{"formula": "orthorhombic BeCd₂O₃(1 1 0) surface", "sg": "Cmc2₁, No. 36", "case": "15.0 Å slab", "xc": "GGA-PBEsol", "conduction band minimum below the vacuum level [eV]": 5.2}
{"formula": "ordered InSe₀.₇₅S₀.₂₅", "case": "gallium dopant on an indium site (Ga_In) (site 1 of 4) in a sheet, doped with 6.25% gallium", "xc": "r²SCAN", "conduction band minimum below the vacuum level [eV]": 4.3}
{"formula": "rhombohedral La₂ZnVO₆(112̄0) surface", "sg": "R3̄, No. 148", "case": "5.6 Å slab", "xc": "GGA-PBEsol", "conduction band minimum below the vacuum level [eV]": 2.9}
{"formula": "orthorhombic Ca₃TaN₃(0 0 1) surface", "sg": "Cmcm, No. 63", "case": "12.7 Å slab", "xc": "N12", "conduction band minimum below the vacuum level [eV]": 2.5}
{"formula": "monoclinic Ni₂PtF₈(1 1 0) surface", "sg": "C2/m, No. 12", "case": "10.8 Å slab", "xc": "HSE", "remark": "not the ground state", "conduction band minimum below the vacuum level [eV]": 4.0}
{"formula": "orthorhombic BiNbO₄(1 1 0) surface", "sg": "Cmc2₁, No. 36", "case": "7.6 Å slab", "xc": "HSE", "remark": "doubtful", "conduction band minimum below the vacuum level [eV]": 3.8}
{"formula": "tetragonal ordered Ga₀.₄Al₀.₆Sb(1 0 0) surface", "sg": "I4̄m2, No. 119", "case": "6.5 Å slab", "xc": "HISS", "conduction band minimum below the vacuum level [eV]": 4.6}
{"formula": "UO2F2", "sg": "R-3m", "case": "sheet, 1 layer", "xc": "HISS+SOC", "conduction band minimum below the vacuum level [eV]": 5.1}
{"formula": "YAlO3", "case": "(010) film, about 11 Å thick (on the ordered crystal's own axes), with S for the outermost O", "xc": "optB86b-vdW", "conduction band minimum below the vacuum level [eV]": 4.5}
{"formula": "tetragonal Fr₄TlBr₅(1 0 0) surface", "sg": "I4, No. 79", "case": "11.3 Å slab", "xc": "r²SCAN", "conduction band minimum below the vacuum level [eV]": 1.1}
{"formula": "monoclinic ordered Mg₀.₅Cd₀.₅S₀.₅Se₀.₅(0 1 0) surface", "sg": "Cm, No. 8", "case": "10.4 Å slab", "xc": "r²SCAN", "conduction band minimum below the vacuum level [eV]": 3.7}
{"formula": "corundum-type Ga₂O₃(112̄0) surface", "case": "5.0 Å slab", "experiment": "Ga2O3 (C2/m): electron affinity 4 eV", "xc": "r²SCAN+rVV10", "conduction band minimum below the vacuum level [eV]": 5.1}
{"formula": "IrAsTe", "case": "(010) surface slab, thickness ≈ 12 Å, S substituted for the outermost Te", "xc": "r²SCAN", "conduction band minimum below the vacuum level [eV]": 4.6}
{"formula": "CsAgCl2", "sg": "P4/nmm", "case": "(001) surface, 9.7 Å film", "xc": "mBEEF", "conduction band minimum below the vacuum level [eV]": 2.4}
{"formula": "rhombohedral ordered In₀.₂Ga₀.₈P₀.₂As₀.₈(112̄0) surface", "sg": "R3m, No. 160", "case": "8.1 Å slab", "xc": "vdW-DF3-opt1", "conduction band minimum below the vacuum level [eV]": 4.1}
{"formula": "monoclinic MgSb₂F₈", "sg": "C2/m, No. 12", "case": "2D sheet, 1-layer", "xc": "SCAN", "conduction band minimum below the vacuum level [eV]": 1.3}
{"formula": "hexagonal ZrSe₂", "sg": "P6₃mc, No. 186", "case": "2D sheet, 1-layer", "experiment": "ZrSe2 (P-3m1): electron affinity 5.02 eV ((001) face, photoemission threshold minus known band gap)", "xc": "r²SCAN+rVV10", "conduction band minimum below the vacuum level [eV]": 5.1}
{"formula": "tetragonal Ba₂TeH₂(1 0 0) surface", "sg": "I4/mmm, No. 139", "case": "13.0 Å slab", "xc": "r²SCAN", "conduction band minimum below the vacuum level [eV]": 1.6}
{"formula": "monoclinic ordered Hf₀.₅Zr₀.₂₅Ti₀.₂₅S₂", "sg": "Pm, No. 6", "case": "2D sheet, 2L", "xc": "HSE06+D3", "conduction band minimum below the vacuum level [eV]": 5.3}
{"formula": "cubic CaTiF₆(0 0 1) surface", "sg": "Fm3̄m, No. 225", "case": "4.1 Å slab", "xc": "r²SCAN+D3(BJ)", "conduction band minimum below the vacuum level [eV]": 4.3}
{"formula": "orthorhombic ZnP₂(1 0 0) surface", "sg": "Pna2₁, No. 33", "case": "9.2 Å slab", "xc": "GGA-PBEsol", "conduction band minimum below the vacuum level [eV]": 3.8}
{"formula": "orthorhombic EuH₂(0 1 0) surface", "sg": "Pnma, No. 62", "case": "7.3 Å slab", "xc": "GGA-PBEsol", "conduction band minimum below the vacuum level [eV]": 1.8}
{"formula": "monoclinic Si₂CGe(0 1 0) surface", "sg": "Cm, No. 8", "case": "6.6 Å slab", "xc": "GGA-PBEsol", "conduction band minimum below the vacuum level [eV]": 4.5}
{"formula": "orthorhombic ordered Cd₀.₂Zn₀.₈Se₀.₆Te₀.₄(0 1 0) surface", "sg": "Imm2, No. 44", "case": "8.4 Å slab", "xc": "HSE", "conduction band minimum below the vacuum level [eV]": 3.5}